orthorhombic SnO (tin(II) oxide) [Pmn2_1], atomically thin sheet, 4 monolayers / PBE+D3(BJ) / calculated band gap 1.50 eV [experimental value: SnO (P4/nmm): optical gap = 4.2 eV (nanostructure, 1 layer, electron energy-loss onset)]
MoS2, sheet / r2SCAN meta-GGA / electron affinity 4.43 eV
rhombohedral FeNi [R-3m], (11-20) facet, thickness t = 4.9 Å / GGA-PBEsol / density of states within about 0.2 eV of the Fermi level 1.067 states/eV per atom / spin polarisation near the Fermi level -64.45 % / largest spin moment on one atom 2.924 μB
rhombohedral ordered Sc0.5Al0.5N [R-3m] / PET-OMat-S (machine-learned potential) / volume 10.0 Å³ per atom
Y3CdAlS7 [P63] / GGA-PBEsol / energy of formation -1.64 eV per atom
MnP-type platinum monosilicide, (010) facet, thickness t = 3.6 Å / GGA-PBEsol / work function 5.05 eV [experimental value: PtSi (Pnma): work function = 5.4 eV (approximate mid-value of reported values)]
orthorhombic Mo2SBr2 [Cmcm], neutral interstitial molybdenum (Mo_i), 30-site supercell / DFT-LDA / calculated widest gap near the Fermi level 0.393 eV / calculated gap between filled and empty levels 0.393 eV [experimental value: Mo2SBr2 (Cmcm): band gap = 1.64 eV (single crystal, direct, freshly cleaved bulk crystal surface, p-type, scanning tunneling spectroscopy)]
Ge2SSe [P21/m], sheet, 3 layers / DFT-LDA / calculated smallest direct gap 1.091 eV [experimental value: bulk Ge2SSe (alloy, Pnma): smallest direct gap = 1.38 eV (polarised absorption and photoreflectance)]
HfZr2N3 [Immm], O substituting for N (site 1 of 2), 16.7% O / r2SCAN meta-GGA / lattice constant a 3.228 Å / lattice constant b 4.561 Å / lattice constant c 9.708 Å / mean distance from the doped site to its 6 nearest neighbours 2.357 Å / change in volume per atom 0.287 %
trigonal potassium germanium fluoride, (10-10) facet, thickness t = 4.9 Å / HSE06@PBE / electron affinity 0.89 eV
trigonal In3PAs2 [P3m1], (11-20) facet, thickness t = 8.5 Å / PBE+D3(BJ) (remark: doubtful: it includes the strain energy of another functional's geometry) / surface energy 0.72 J/m²
orthorhombic InScYN3 [Imm2], (010) facet, thickness t = 9.4 Å / GGA-PBEsol / electron affinity 2.73 eV
trigonal Zn2CaP2 [P-3m1], (11-20) facet, thickness t = 6.0 Å / GGA-PBEsol / electron affinity 3.55 eV
monoclinic AlScGa4N6 [Cm], carbon atom occupying a nitrogen lattice site (CN) (site 2 of 6), sublattice concentration 1/18 / HSE06+D3(BJ)-ATM (remark: doubtful) / calculated widest gap near the Fermi level 2.083 eV
ScSb3Se2Te4, sheet / HSE06 hybrid DFT (remark: doubtful) / electron affinity 3.92 eV
MgCdSTe [P3m1], (11-20) surface, 4.3 Å film / HSE06@PBE / ionization potential 6.64 eV
Hf2CSn MAX phase [P6_3/mmc] / RPBE / density of states within about 0.4 eV of the Fermi level 0.350 states/eV per atom
BN (boron nitride), neutral boron vacancy (VB) in a sheet, biaxial ε∥ = +1.6%, cell size 32 atoms, N-rich chemical potentials / MACE-MPA-0+D3(BJ) (machine-learned potential) / defect formation energy 3.67 eV
Pb2SO, sheet / GGA-PBEsol / electron affinity 2.92 eV
GaP (gallium monophosphide), (110) facet, thickness t = 7.7 Å / SevenNet-l3i5 (machine-learned potential) / surface energy 0.69 J/m² [experimental value: surface energy = 1.5 J/m² (single crystal, (110) face, indentation bend fracture)]
trigonal Hf3Sn3S6Te4Se2 [P3] / r2SCAN meta-GGA (remark: doubtful: it includes the strain energy of another functional's geometry) / energy of formation -0.88 eV per atom
orthorhombic Ga2AlIn3P2As4 [C222] / WC (remark: doubtful: it includes the strain energy of another functional's geometry) / energy of formation -0.27 eV per atom
tetragonal CdMgGe2P4 [I-4] / PET-MAD-S 1.6 (machine-learned potential) / volume 22.3 Å³ per atom
rhombohedral ordered GaTe0.5Se0.5 [R-3m] / GGA-PBEsol / lattice constant a 3.964 Å / lattice constant c 19.51 Å / density 6.490 g/cm³ / mean distance to the nearest neighbour 2.780 Å / shortest distance between two atoms 2.751 Å